DFT results

With rev-vdW-DF2, we obtain for monoclinic Sn2HfF8 (C2/m, #12) (remark: doubtful) a mean electron effective mass of 1.03 electron masses.

Calculations on monoclinic Na2NiO3 (C2/m, #12) (on the lattice of Na2PdO3) with DFT-PBEsol yield a mean distance to the nearest neighbour of 2.064 Å and a mean distance from the Ni site to its 6 nearest neighbours of 1.963 Å.

Calculations on monoclinic KIBr (Cm, #8) with HISS (remark: doubtful) yield a hole mass (harmonic mean over directions) of 0.275 m_e.

Calculations on orthorhombic Cu2CoI4 (Fmm2, #42) (+2.25% biaxial strain in the (001) plane, other dimensions held) with DFT-r2SCAN yield a net magnetic moment of 0.00 μB per atom.

With PBEsol+DMFT, we obtain for monoclinic Ni8AgAu (P2/m, #10) a largest lasting moment of a d shell in the paramagnet of 0.411 μB, a largest instantaneous moment of a d shell of 1.044 μB and a mass enhancement of the quasiparticles of 2.683.

With DFT-r2SCAN, we obtain for orthorhombic CaCoIn (Pnma, #62) a density of states within about 0.4 eV of the Fermi level of 0.991 states/eV per atom.

Calculations on trigonal SrPbMgH6 (P3m1, #156) with DFT-r2SCAN yield a mean electron effective mass of 0.36 electron masses.

With DFT-PBEsol, we obtain for tetragonal YCrPd6 (P4/mmm, #123) (remark: not the ground state) a bulk modulus of 162 GPa.

With DFT-HSE06, we obtain for orthorhombic Ta3SiC (Cmcm, #63) a calculated band gap of 0.00 eV.

Calculations on tetragonal CaAl2Sb (P4/mmm, #123) (on the lattice of CaIn2Sb) with DFT-PBEsol (remark: doubtful) yield a mean Fermi velocity of 6.901 10⁵ m/s.

With DFT-PBEsol, we obtain for tetragonal BaCuGa3 (I4mm, #107) (+2.4% biaxial strain in the (001) plane) a volume of 21.4 Å³ per atom.

With DFT-r2SCAN, we obtain for Cs4Ag2AsBi (Amm2) a hole mass (harmonic mean over directions) of 1.380 m_e.

Calculations on MnIr4CuAl2 (P4/mmm) with PET-OMat-S (machine-learned potential) yield a formation energy of -0.50 eV per atom.

When Mo3Te4 (R-3) is measured, the volume is 24.94 Å³/atom (293 K, diffraction). Calculations on Chevrel-phase Mo3Te4 with DFT-PBEsol yield a volume of 24.7 Å³ per atom.

Calculations on tetragonal MoCuAl2 (P4/mmm, #123) (-2.4% biaxial strain in the (100) plane) with DFT-r2SCAN yield a lattice constant c of 3.422 Å, a density of 6.512 g/cm³, a mean distance to the nearest neighbour of 2.589 Å, a shortest distance from Mo to its first shell of neighbours of 2.589 Å, a longest distance from Mo to its first shell of neighbours of 2.822 Å and a strain normal to the (100) plane of 2.733 %.

Calculations on trigonal InAlAs2 (P3m1, #156) with GW (G0W0@HSE06) yield a calculated smallest direct gap of 1.671 eV.

With DFT (LDA), we obtain for tetragonal MnFe2PdCo2 (P4mm, #99) a net magnetic moment of 2.14 μB per atom.

With DFT (LDA), we obtain for Ba2PdNiSb2 (P-6m2) (+2.4% biaxial strain in the (0001) plane) a density of states within about 0.2 eV of the Fermi level of 1.033 states/eV per atom, a spin polarisation near the Fermi level of -13.10 % and a largest spin moment on one atom of 0.234 μB.

With DFT-HSE06, we obtain for rhombohedral TiZr6Bi (R-3, #148) a density of states within about 0.4 eV of the Fermi level of 1.085 states/eV per atom.

With DFT-HSE06, we obtain for orthorhombic Cs2PbTe2 (Ibam, #72) (-2.4% biaxial strain in the (001) plane) a calculated smallest direct gap of 2.139 eV, an energy relative to the unstrained cell of 5.050 meV/atom and a mean in-plane stress, positive in tension of -0.676 GPa.

Calculations on rhombohedral NbNi3 (R-3m, #166) with TM (remark: doubtful: the average over energy may be far from the value at the Fermi level itself, and can even change the other way) yield a density of states within about 0.4 eV of the Fermi level of 0.815 states/eV per atom.

With DFT-r2SCAN, we obtain for hexagonal InGaO3 (P61, #169) (-3% uniaxial strain along [0001], other dimensions held) (remark: doubtful) a hole mass (harmonic mean over directions) of 5.008 m_e.

Calculations on trigonal Ti3TaCd2C2 (P3m1, #156) with PET-MAD-S 1.6 (machine-learned potential) yield a bulk modulus of 132 GPa.

Calculations on ReF6 (R-3) with r²SCAN+D3(BJ) (remark: doubtful) yield a volume of 14.0 Å³ per atom.